At the PBE0 level, 2H-MoSe2 [P6_3/mmc] shows a calculated E_gap of 2.56 eV. In the lab, it shows a band gap of 1.1 eV (indirect).
According to r2SCAN meta-GGA, cubic Gd2O3 [Ia-3] has a site-resolved spin magnetic moment of Gd of 6.86 Bohr magnetons.
At the DFT-LDA level, MgO shows a shear modulus of a randomly oriented polycrystal of 137 GPa, an isotropic Young's modulus of 324 GPa, a polycrystalline Poisson's ratio ν of 0.187, an elastic modulus C11 of 326 GPa, an elastic modulus C12 of 95.8 GPa and an elastic modulus C13 of 95.8 GPa. As measured, MgO (Fm-3m) has a shear modulus of 129 GPa, a Young's modulus of 310 GPa (ceramic, 298 K), a Poisson's ratio of 0.18 (295 K, Voigt-Reuss-Hill average of measured elastic constants), a C11 of 297.8 GPa (single crystal, 300 K) and a C12 of 95.36 GPa (single crystal, 298 K).
According to PBE0, VAu2 [Cmcm] has a site-resolved spin magnetic moment of V of 2.44 Bohr magnetons.
At the BLYP level, stannite-type Cu2CoSnS4 shows a lattice parameter a of 5.533 angstrom and a lattice parameter c of 10.999 angstrom. Experimentally, Cu2CoSnS4 (I-42m) has a = 5.402 Å (tetragonal).
At the HSEsol, Reuss's bound, as under hydrostatic pressure level, orthorhombic BaMnF4 [Cmc2_1] shows an incompressibility of 57 GPa.
According to DFT (PBE), CoP2 [P21/c] has a lattice parameter a of 5.540 angstrom, a lattice parameter b of 5.546 angstrom, a lattice parameter c of 5.614 angstrom and a β angle of 114.33 deg. In the lab, it shows a = 5.55, b = 5.54, c = 5.61 Å (powder, on the paper's own axes).
At the r2SCAN meta-GGA level, monoclinic MgGa2S4 [C2/c] (r2SCAN-D4 optimized structure) (remark: of the electrons alone, at long wavelengths) shows an index of refraction of 2.28 and a birefringence δ of 0.0672.
At the r2SCAN+D3 level, Heusler Ni2NbSn shows a ΔHf of -0.23 eV per atom.
According to r2SCAN+rVV10, cubic TiNiSb [F-43m] has a ΔHf of -0.56 eV per atom.
According to BLYP, orthorhombic ZnSeO3 [Pbca] has a ΔHf of -1.08 eV per atom. When ZnSeO3 (phase not stated) is measured, the formation enthalpy is -155.9 kcal/mol (298 K).
At the LAK level, rutile-type RuO2 (remark: the same as without the splitting, since it is a metal in LAK) shows a highest Γ-point phonon frequency including LO-TO splitting of 695 cm^-1.
According to vdW-DF-cx, B2 TiFe has a ΔHf of -0.47 eV per atom. In experiments on it, the formation enthalpy is -0.233 eV per atom (at 298 K, by solution calorimetry).
At the RPBE level, cubic Ba2NiWO6 [Fm-3m] shows a longitudinal sound velocity of 5.06 km s⁻¹, a S-wave velocity VS of 2.78 km s⁻¹ and a Debye temperature TD of 381 K.
According to SCAN, RuGa2 [Fddd] has a lattice parameter a of 4.698 angstrom, a lattice parameter b of 8.151 angstrom and a lattice parameter c of 8.656 angstrom. As measured, RuGa2 (Fddd) has a = 8.19, c = 8.712 Å (orthorhombic TiSi2 type, ceramic, powder XRD, on the paper's own axes).
According to r2SCAN0, monoclinic CuO has a site-resolved spin magnetic moment of Cu of 0.75 Bohr magnetons. As measured, CuO (C2/c) has an ordered moment of 0.65 μB (for Cu).
At the HSE06 hybrid DFT level, zinc-blende CuBr shows a highest Γ-point phonon frequency including LO-TO splitting of 158 cm^-1 and a LO phonon frequency at Γ of 158 cm^-1. In experiments on CuBr (F-43m), the zone-centre LO phonon is 169 cm⁻¹ (from spacing of broad-band emission structure, low temperature, luminescence phonon structure).
According to r2SCANh, Sr-åkermanite (Sr2MgSi2O7) (geometry optimized with r2SCAN) has a calculated E_gap of 6.11 eV. In the lab, it shows an optical gap of 7.0 eV (roughly, between 10 K and room temperature, from the excitation spectra of Eu²⁺).
At the r2SCAN+D3 level, monoclinic Li2In2SiSe6 [Cc] shows a ΔHf of -0.91 eV per atom.
According to HISS, α-Cd3P2 [P42/nmc] (on the r2SCAN structure) has a calculated E_gap of 1.00 eV. Experiment gives it a band gap of 0.55 eV (tetragonal).
According to r2SCAN+D4, orthorhombic CaMgSi [Pnma] has a ΔHf of -0.49 eV per atom.
According to r2SCAN, with HSE06's ε∞, CdI2-type CoBr2 has a static dielectric constant of 5.9.
At the AM05 level, monoclinic ordered Ba0.6Sr0.4TiO3 [C2/m] shows a lattice parameter a of 16.726 angstrom, a lattice parameter b of 5.580 angstrom, a lattice parameter c of 6.834 angstrom and a β angle of 105.80 deg.
According to BEEF-vdW, L21 Ni2MnGa has an average volume per atom of 12.5 Å³/atom.
According to r2SCAN meta-GGA, trigonal ZrSeS [P3m1] has a ΔHf of -1.69 eV per atom.
At the revPBE level, LiF shows a shear modulus of a randomly oriented polycrystal of 39.5 GPa, an isotropic Young's modulus of 96.8 GPa, a polycrystalline Poisson's ratio ν of 0.224, an elastic modulus C11 of 89.4 GPa, an elastic modulus C12 of 43.1 GPa and an elastic modulus C13 of 43.1 GPa. In experiments on it, the shear modulus is 48.82 GPa (rock salt, 295 K, adiabatic, Hill average from single-crystal constants, ultrasonic pulse), the Young's modulus is 113 GPa (polycrystal, 298 K), the Poisson's ratio is 0.22 (rocksalt, single crystal), the C11 is 111.2 GPa (300 K) and the C12 is 42.6 GPa (single crystal, 293 K, ultrasonic).
According to HSEsol, BaLa2In2Se7 [Pbam] has a calculated minimum direct band gap of 1.46 eV.
According to revPBE+D3, rhombohedral LaIr3 [R-3m] has an average volume per atom of 18.1 Å³/atom.
At the DFT (PBE) level, siderite (FeCO3) shows an incompressibility of 107 GPa. When FeCO3 (R-3c) is measured, the bulk modulus is 117 GPa (calcite structure, powder, 300 K, high-pressure XRD).
According to RPBE, kotoite-type Mg3(BO3)2 has a static dielectric constant of 8.2. As measured, it has a static permittivity of 7.2 (powder, microwave dielectric measurement).
According to B3LYP, α-BiTaO4 has an average volume per atom of 14.4 Å³/atom. As measured, BiTaO4 (Pnna) has a volume of 13.72 Å³/atom (diffraction).
At the PBE+D3 level, WOCl4 [I4] (remark: D3 may have made this false; without LO-TO splitting) shows a maximum zone-center phonon frequency (no LO-TO splitting) of 791 cm^-1.